{"formula": "Mg3Ir2RhIn3", "sg": "P-62m, hexagonal", "xc": "LDA", "density of states within about 0.2 eV of the Fermi level [states/eV per atom]": 0.457}
{"formula": "YPt2Al", "sg": "R-3m, rhombohedral", "xc": "r2SCAN", "density of states within about 0.2 eV of the Fermi level [states/eV per atom]": 0.459, "mean Fermi velocity [10⁵ m/s]": 6.672, "Drude plasma energy (mean over directions) [eV]": 6.035, "Drude plasma energy (in the basal plane) [eV]": 6.617, "Drude plasma energy (along c) [eV]": 4.660, "resistivity times mean free path, ρλ (mean over directions) [10⁻¹⁶ Ω m²]": 10.78}
{"formula": "CrSiTe3", "sg": "R-3, rhombohedral", "xc": "HISS", "magnetic moment [μB per atom]": 0.60, "lab value": "saturation moment per atom 0.6 μB (layered van der Waals honeycomb, single crystal, 2 K, isothermal magnetization)"}
{"formula": "HfCuAg", "sg": "I4mm, tetragonal", "case": "lattice parameters set to HfAuAg values", "xc": "r2SCAN", "mean distance to the nearest neighbour [Å]": 2.828, "mean distance from the Cu site to its 10 nearest neighbours [Å]": 2.893}
{"formula": "B2 PdCu", "case": "8 GPa", "xc": "r2SCAN", "density of states within about 0.2 eV of the Fermi level [states/eV per atom]": 0.796, "mean Fermi velocity [10⁵ m/s]": 3.555}
{"formula": "Ni3PdCd8", "sg": "Pm-3m, cubic", "case": "lattice parameters set to Ni3PdIn8 values", "xc": "r2SCAN", "remark": "doubtful", "density of states within about 0.4 eV of the Fermi level [states/eV per atom]": 0.434}
{"formula": "ordered WGe0.25Si1.75", "sg": "Pmm2, orthorhombic", "xc": "PBEsol", "lowest optical phonon at the zone centre (negative if imaginary) [cm⁻¹]": 128.6, "electron-phonon coupling constant λ": 0.099, "electrons' mean free path at 300 K [nm]": 37.75}
{"formula": "bcc Ta", "case": "uniaxial strain ε = +2% along [001]", "xc": "PBEsol", "resistivity times mean free path, ρλ (in the basal plane) [10⁻¹⁶ Ω m²]": 4.091, "resistivity times mean free path, ρλ (along c) [10⁻¹⁶ Ω m²]": 4.342, "energy relative to the unstrained cell [meV/atom]": 3.257, "uniaxial stress, positive in tension [GPa]": 2.948}
{"formula": "GaMoO4F", "sg": "P4/nmm, tetragonal", "case": "8 GPa", "xc": "evGW@r2SCAN", "calculated band gap [eV]": 6.43}
{"formula": "MoPdZn2", "sg": "P4/mmm, tetragonal", "xc": "PET-OMat-S (machine-learned potential)", "elastic constant C44 [GPa]": 88.46, "Poisson's ratio (Hill average)": 0.335, "longitudinal speed of sound in a polycrystal [km/s]": 4.880, "transverse speed of sound in a polycrystal [km/s]": 2.432, "elastic Debye temperature [K]": 332.0}
{"formula": "HfS", "sg": "I41md, tetragonal", "case": "under biaxial strain of -1% in the (001) plane", "xc": "BEEF-vdW", "remark": "doubtful: the gap is so narrow that the bands may be crossed or inverted", "calculated band gap [eV]": 0.06}
{"formula": "AgZn2GaSe4", "sg": "I-42m, tetragonal", "case": "uniaxial strain ε = +2.4% along [110]", "xc": "HSE06", "lattice constant a [Å]": 5.923, "lattice constant c [Å]": 11.09, "density [g/cm³]": 5.331, "mean distance to the nearest neighbour [Å]": 2.465, "shortest distance from Zn to its first shell of neighbours [Å]": 2.483, "longest distance from Zn to its first shell of neighbours [Å]": 2.501, "lab value": "unstrained AgZn2GaSe4 (I-42m): a = 5.724, c = 11.337 Å (polycrystal, powder X-ray diffraction)"}
{"formula": "NbOFBr2", "sg": "C2, monoclinic", "xc": "TASK", "calculated band gap [eV]": 2.94}
{"formula": "CuCrO2", "sg": "Cmcm", "xc": "PET-OMat-S (machine-learned potential)", "remark": "doubtful", "volume [Å³ per atom]": 11.5, "lab value": "CuCrO2 (R-3m): volume 10.91 Å³/atom (diffraction)"}
{"formula": "Sr3Ca3SnS8", "sg": "R-3m, rhombohedral", "case": "uniaxial strain ε = +3% along [11-20]", "xc": "LDA", "calculated smallest direct gap [eV]": 0.926}
{"formula": "Mg5Y", "sg": "P4/mmm, tetragonal", "xc": "MACE-MPA-0 (machine-learned potential)", "formation energy [eV per atom]": -0.03}
{"formula": "HgNi", "sg": "Pm-3m, cubic", "case": "lattice parameters set to AuNi values", "xc": "r2SCAN+SOC", "magnetic moment [μB per atom]": 0.00}
{"formula": "RbPN2", "sg": "I4/mcm, tetragonal", "xc": "HSE06", "calculated band gap [eV]": 2.49}
{"formula": "Ba2CoAgC", "sg": "P4/mmm", "case": "at 1.5 GPa", "xc": "MACE-MPA-0 (machine-learned potential)", "remark": "without LO-TO splitting", "highest zone-center phonon [cm⁻¹]": 667}
{"formula": "MgAu2Al", "sg": "P63/mmc, hexagonal", "xc": "PET-OMat-S (machine-learned potential)", "remark": "without LO-TO splitting", "highest zone-center phonon [cm⁻¹]": 262}
{"formula": "GaAl2BAs4", "sg": "R3m, rhombohedral", "xc": "PET-OMat-S (machine-learned potential)", "remark": "without LO-TO splitting", "highest zone-center phonon [cm⁻¹]": 609}
{"formula": "Si4C3Ge", "sg": "Pmm2", "case": "-1% biaxial strain in the (001) plane", "xc": "HSE06", "calculated band gap [eV]": 0.00}
{"formula": "Ge7Sn", "sg": "Cm", "xc": "r2SCAN", "volume [Å³ per atom]": 24.3}
{"formula": "LiNiTe2", "sg": "R-3m, rhombohedral", "xc": "r2SCAN+rVV10", "density of states within about 0.2 eV of the Fermi level [states/eV per atom]": 0.713, "mean Fermi velocity [10⁵ m/s]": 4.200}